Calculated properties

- Co₃FeLa₄Si₄ (space group #121): SevenNet-l3i5 (machine-learned potential) modulus of rigidity (Hill average) 25.26 GPa, Young's modulus (Voigt–Reuss–Hill average) 63.65 GPa, elastic stiffness constant C11 133.8 GPa, elastic stiffness constant C12 28.79 GPa, elastic stiffness constant C13 34.98 GPa, elastic stiffness constant C33 33.03 GPa
- InSbNi2O6 (space group R3), -3% biaxial strain in the (0001) plane: DFT-PBEsol max. atomic spin moment m_s 1.348 Bohr magnetons, strain energy per atom 18.17 meV per atom, average in-plane stress (tensile positive) -8.712 GPa [observed: InSbNi2O6 (R3): ordered moment 1.89 μB (for Ni, at 1.7 K, by neutron diffraction, on a powder)]
- Hf3ZrS5Se3 (space group Pm), +1.5% uniaxial strain along [100]: DFT (LDA) (remark: doubtful: the gap is so narrow that the bands may be inverted) electron band mass 0.42 m_0
- V4GaS8 (space group F-43m), -1.2% uniaxial strain along [001]: DFT (LDA) max. atomic spin moment m_s 1.154 Bohr magnetons [observed: unstrained V4GaS8 (rhombohedral lacunar spinel, R3m): ordered moment 0.22 μB (for V, 1.5 K, powder neutron diffraction)]
- Ru₂CuP₂I₂ (space group #216): DFT-PBE average DOS within approximately ±0.4 eV of the Fermi level 0.439 states/eV per atom
- 1T-PtSe2 (space group P-3m1), -2% biaxial strain in the (0001) plane: PBE+D3(BJ) lowest q = 0 optical phonon frequency ν_opt (minus sign if imaginary) 164.7 1/cm
- ZrHf₂SiO₈ (space group #119), on the lattice of Hf2TiSiO8: RPBE orientationally averaged effective hole mass (harmonic average) 3.012 m_0
- SnZrPb₂O₆ (space group #38), -0.75% biaxial strain in the (100) plane: DFT-PBE orientationally averaged effective hole mass (harmonic average) 0.585 m_0
- AuScGe (space group #186), at 15 GPa: DFT (r2SCAN) cell length a 4.212 Å, unit-cell parameter c 6.553 Å, density 10.37 g/cm³, mean NN distance 2.596 Å, smallest first-neighbour distance of gold 2.508 Å, longest Au bond length in the first coordination shell 2.770 Å [observed: AuScGe (P63mc) at ambient pressure: a = 4.308 Å (Guinier powder X-ray diffraction)]
- Ge2SSe (space group P21/m): HSE06@PBE (remark: doubtful: the step to a band edge, which was taken from another method's bands, may not hold here) calculated lowest direct band-gap energy E_dir 1.602 eV [observed: Ge2SSe (alloy, Pnma): smallest direct gap 1.38 eV (polarised absorption and photoreflectance)]
- 19H-carborundum (space group #156): DFT-PBE calculated lowest direct band-gap energy E_dir 3.104 eV [observed: SiC (3C, F-43m): smallest direct gap 5.8 eV (X5v-X1c critical point transition, assigned with band calculation, reflectivity)]
- Sn₃Ge₅ (space group #8), +4.5% shear strain between [010] and [100]: DFT-PBE calculated band gap 0.00 eV